Al5BaSr2 in P63/mmc
functional: DFT-r2SCAN
modulus of elasticity in shear: 30 GPa
Young's modulus: 72 GPa

BCa2N3Sr in P4/mmm
functional: DFT-HSE06
calculated smallest direct band-gap energy Eg,dir: 0.92 eV

tetragonal diindium trisulfide, Mn_In center
functional: the study of a defect in HSE06 (with r2SCAN's lattice and size correction)
HSE06 defect acceptor level above the VBM: 1.17 eV

Li7O16W5 in P-1
functional: r2SCAN+U
modulus of elasticity in shear: 41 GPa
Young's modulus: 106 GPa

AgLaS3Sr in C2/m
functional: DFT-r2SCAN
formation energy: -1.88 eV/atom

Al2MgPo4 in I-4
functional: DFT-HSE06
calculated smallest direct band-gap energy Eg,dir: 1.74 eV

AgCu7 in Fm-3m, Be_i center
functional: DFT-r2SCAN
binding energy (BE) of one additional Be atom: -1.26 eV
effective volume of one added beryllium atom: 11.7 Å3
change in total magnetic moment of the cell on adding one Be atom: 0.00 Bohr magnetons

Au2BaS2 in I41/amd
functional: DFT-HSE06
calculated smallest direct band-gap energy Eg,dir: 2.49 eV
calculated energy gap including spin-orbit interaction: 2.35 eV
measured: band gap 2.49 eV

As5Ba2Rb in Cmc21
functional: r2SCAN+rVV10
B0: 34 GPa

(010)-oriented Ag4Ga4Hf3 surface in Immm
functional: DFT-r2SCAN
workfunction: 4.44 eV

HgNiY in Cmcm
functional: DFT-r2SCAN
calculated band gap Eg: 0.00 eV

β-dinickel diphosphate
functional: r2SCAN+U
Wulff-averaged surface energy: 0.76 J m-2
sphericity of the Wulff shape: 0.86